According to r²SCAN+D3(BJ), a 2D slab of hafnium selenide Hf<sub>3</sub>Se<sub>2</sub> (I4/mmm) (3 ML) has an average nearest-neighbor distance of 2.741 Å, a distance between the outermost atomic planes of 22.55 Å and a mean layer spacing of 8.407 Å.
According to EAM (force field), the Ti-Co-Al compound Ti<sub>3</sub>Co<sub>2</sub>Al (P4/mmm) has a K<sub>0</sub> of 110 GPa.
According to GGA-PBEsol, the point defect V<sub>Al</sub><sup>0</sup> (11-fold site) in Hf-Co-Al compound HfCoAl<sub>5</sub> (P4/mmm) (28-atom simulation cell, with respect to the elemental phases) has an E<sub>f</sub> of 2.01 eV.
According to N12, the point defect In<sub>La</sub><sup>0</sup> in La-Pt-Zn-In compound La<sub>2</sub>Pt<sub>3</sub>Zn<sub>4</sub>In (P-4m2) (30 atoms per supercell) has an electronic DOS in a window of about ±0.4 eV centered on the Fermi energy of 0.532 states/eV per atom.
At the HISS level, a (10-10) slab of BaMnP<sub>2</sub>Se<sub>8</sub> (P-3) (film thickness 5.3 Å) shows a maximum spin magnetic moment on a single atom of 4.234 μ_B.
According to optB88-vdW, Sb substituting for Ge in GeSi4 (I41/a) (1 in 8) (remark: doubtful: it includes the strain energy of another functional's geometry) has a substitution energy E<sub>sub</sub> of 1.13 eV.
According to BLYP, the point defect Li<sub>i</sub><sup>0</sup> in cotunnite-type MnF<sub>2</sub> (Pnma) (24-atom supercell, Mn-rich conditions) (remark: not the ground state; doubtful: it includes the strain energy of another functional's geometry) has an E<sub>f</sub> of 1.35 eV.
According to WC, a (110) slab of cesium potassium nickel fluoride Cs<sub>2</sub>KNiF<sub>6</sub> (Fm-3m) (film thickness 6.3 Å) has a net magnetic moment μ of 0.10 μB/atom.
According to r²SCAN, the point defect V<sub>Fe</sub><sup>0</sup> (site 3 of 6) in Mn-Fe-Co compound MnFe<sub>14</sub>Co (Cmmm) (32-atom simulation cell, with respect to the elemental phases) (remark: doubtful) has an E<sub>f</sub> of 1.86 eV.
According to r²SCAN, a (110) slab of Ti-Fe-Rh compound TiFe<sub>2</sub>Rh (F-43m) (film thickness 6.2 Å) (remark: doubtful) has a net magnetic moment μ of 1.18 μB/atom.
At the HSE level, the point defect H<sub>i</sub><sup>0</sup> in Nb<sub>5</sub>SiAs<sub>2</sub> (C2/c) (32 atoms per supercell) shows an electronic DOS in a window of about ±0.4 eV centered on the Fermi energy of 0.426 states/eV per atom.
According to HSE, the point defect Mg<sub>Zn</sub> (next to 3 Se and 1 Te) in ordered Cd<sub>0.6</sub>Zn<sub>0.4</sub>Se<sub>0.6</sub>Te<sub>0.4</sub> (P1) (on 1 of 6 sublattice sites) has a calculated widest band gap in the vicinity of the Fermi level of 1.414 eV and a calculated HOMO-LUMO energy gap ΔE<sub>HL</sub> of 1.414 eV.
According to r²SCAN, Ta substituting for Sc (next to 4 In and 8 Sc) in Sc6InGa (P4/mmm) (1 in 24) has a substitution energy E<sub>sub</sub> of 0.98 eV.
At the r²SCAN+rVV10 level, the point defect Sn<sub>As</sub> in AsNbO<sub>4</sub> (P-1) (on 1 of 6 sublattice sites) (remark: doubtful) shows a maximum spin magnetic moment on a single atom of 0.136 μ_B.
At the r²SCAN level, the point defect Ga<sub>Cu</sub><sup>0</sup> in Au-Cu-Ga compound Au<sub>4</sub>CuGa<sub>2</sub> (Pbam) (28-atom simulation cell, with respect to the elemental phases) shows an E<sub>f</sub> of -0.12 eV.
According to LDA (VWN), Li<sub>2</sub>SrAsH (Cmcm) has an electron effective mass of 0.71 m₀.
At the GGA-PBEsol level, a (110) thin film of Ti-Rh compound TiRh<sub>8</sub> (roughly 11 Å in thickness, a {100} face of the cubic parent, outermost rhodium substituted with ruthenium) shows an average nearest-neighbor distance of 2.613 Å, a distance between the outermost atomic planes of 9.371 Å and a distance from a substituent to the closest unsubstituted atom of the slab of 2.588 Å.
According to PET-OMat-S (machine-learned potential), the point defect Zr<sub>Nb</sub><sup>0</sup> (site 2 of 2) in zirconium niobium chromium carbide ZrNb<sub>4</sub>CrC<sub>6</sub> (P2/m) (24-atom simulation cell, with respect to the elemental phases) (remark: not the ground state) has an E<sub>f</sub> of -0.60 eV.
According to r²SCAN, a (010) slab of barium nitride BaN<sub>6</sub> (P2<sub>1</sub>/m) (film thickness 4.3 Å) has a VBM depth below vacuum of 5.88 eV.
According to PET-OMat-S (machine-learned potential), the Hf-Zr-Pt-Au compound Hf<sub>2</sub>Zr<sub>2</sub>PtAu<sub>3</sub> (I4mm) has a ΔE<sub>f</sub> of -0.64 eV atom⁻¹.
When TbTiSi (P4/nmm) is measured, the ordered moment is 8.5 μB (for Tb, give or take 0.3, at 2 K, by neutron diffraction, on a powder). At the r²SCAN level, the terbium titanium silicide TbTiSi (P4/nmm) shows an electronic DOS in a window of about ±0.2 eV centered on the Fermi energy of 0.806 states/eV per atom, a spin polarization ratio near the Fermi energy of -12.97 % and a maximum spin magnetic moment on a single atom of 6.029 μ_B.
According to HSE, the point defect V<sub>Al</sub><sup>0</sup> (site 2 of 5) in ordered Sc<sub>0.25</sub>In<sub>0.125</sub>Al<sub>0.625</sub>N (Pm) (32 atoms per supercell) (remark: doubtful: the run may have ended in a false, metastable or unconverged electronic or spin state) has a calculated widest band gap in the vicinity of the Fermi level of 1.267 eV, a calculated HOMO-LUMO energy gap ΔE<sub>HL</sub> of 1.267 eV, a net magnetic moment of the simulation cell (spin only) of 1 μ_B and a maximum spin magnetic moment on a single atom of 0.555 μ_B.
At the MACE-MPA-0 (machine-learned potential) level, the Ba-Sr-Ni compound Ba<sub>6</sub>Sr<sub>8</sub>Ni (R-3) shows a minimum optical phonon frequency ω<sub>min</sub> at the Γ point (imaginary modes negative) of 39.60 cm⁻¹.
At the HSE level, ordered Mg<sub>0.5</sub>Cd<sub>0.25</sub>Zn<sub>0.25</sub>Se (P3m1) shows a V/N of 26.2 Å³ per atom.
At the HSE level, a (110) slab of Hf-Ru-Sn compound Hf<sub>4</sub>Ru<sub>5</sub>Sn (P4/mmm) (film thickness 9.1 Å) (remark: doubtful: it includes the strain energy of another functional's geometry) shows a surface energy per unit area of 2.32 J/m^2.
According to HSE, the point defect V<sub>Mg</sub><sup>0</sup> in magnesium rhodium silicide MgRh<sub>2</sub>Si (Fm-3m) (32-atom simulation cell, with respect to the elemental phases) (remark: doubtful: it includes the strain energy of another functional's geometry) has an E<sub>f</sub> of 0.96 eV.
According to optPBE-vdW, the point defect Al<sub>Mg</sub> (12-fold site) in Sr-Mg-Zn compound SrMg<sub>6</sub>Zn<sub>4</sub> (P-6m2) (on 1 of 18 sublattice sites) (remark: doubtful: it includes the strain energy of another functional's geometry) has a substitution energy E<sub>sub</sub> of 0.00 eV.
At the r²SCAN level, the point defect Cu<sub>Ni</sub> in Rh-Pt-Ni compound RhPt<sub>9</sub>Ni<sub>2</sub> (P4/mmm) (on 1 of 8 sublattice sites) shows a substitution energy E<sub>sub</sub> of -0.19 eV.
According to r²SCAN, Hf<sub>2</sub>Zr<sub>2</sub>SiC<sub>2</sub> (Cmcm) has a V/N of 15.8 Å³ per atom.
According to WC, a (110) slab of Pt-Ni compound Pt<sub>3</sub>Ni (Pmmm) (film thickness 8.8 Å) has a calculated band gap of 0.00 eV.
At the r²SCAN level, the point defect Mo<sub>W</sub><sup>0</sup> in W-Mo-Ru compound WMo<sub>2</sub>Ru<sub>3</sub> (P-6m2) (54-atom simulation cell, with respect to the elemental phases) shows an E<sub>f</sub> of -0.08 eV.
According to optB88-vdW, MoFeO4Cl (P4/nmm) (remark: not the ground state) has a net magnetic moment μ of 0.71 μB/atom.